First-principles data

compound	space group	system	lab value	theory	remark	ΔHf [eV atom⁻¹]
Cu2InSn	P-6m2, #187	-	-	PBEsol	-	0.0
AgNiRu2	I4/mmm, #139	-	-	PET-OMat-S (machine-learned potential)	-	0.5
γ-H2V	Fm-3m, #225	-	-	PBEsol	-	-0.3
ScAu2Mg	Fm-3m	-	-	MS2	doubtful: it includes the strain energy of another functional's geometry	-0.8
C2GeW	P-4m2, #115	-	-	PBEsol	-	0.7
B3NP2	Imm2, #44	-	-	PBE	doubtful: it includes the strain energy of another functional's geometry	-0.4
CN2Nb2Ta	P3m1, #156	-	-	PBE	-	-0.9
BiSr2	I4/mmm, #139	-	-	LDA	-	-0.8
AlNaSi	P4/nmm, #129	-	-	PET-OMAD-S (machine-learned potential)	-	-0.1
CsCl-type AuY	-	-	-	PBE	-	-0.9
chalcopyrite InLiTe2	-	-	-	PBEsol	-	-0.6
BiLi6Sb	Pmmn, #59	(2+2) SL	-	MS2	doubtful: it includes the strain energy of another functional's geometry	-0.6
Li2Mg	Fd-3m, #227	-	-	PBEsol	-	0.0
HfZrN2	P-6m2	-	-	r2SCAN	-	-1.9
Tl3TaO4	I-43m	-	-	r2SCAN	-	-1.7
ordered Ta0.5Nb0.5N	P4/mmm, #123	-	-	vdW-DF-cx	-	-1.3
LuO3Y	P3m1, #156	-	-	SCAN	-	-3.9
D022 Al3V	-	-	formation enthalpy -111 kJ/mol (at 298 K, by calorimetry)	PET-OMat-S (machine-learned potential)	-	-0.3
Cd3Se4Sn	P4/mmm, #123	-	-	PBEsol	-	-0.5
CHf2N	R-3m, #166	-	-	PBEsol	-	-1.5
BeSe2Zn	P3m1, #156	-	-	PET-MAD-S 1.6 (machine-learned potential)	-	-0.9
ordered InSb0.25As0.75	P-43m, #215	-	-	PET-OMAD-S (machine-learned potential)	-	-0.2
N2ScY	R3m, #160	-	-	PET-OMAD-S (machine-learned potential)	-	-1.6
C2Hf2NZr	P-3m1, #164	-	-	r2SCAN	-	-1.4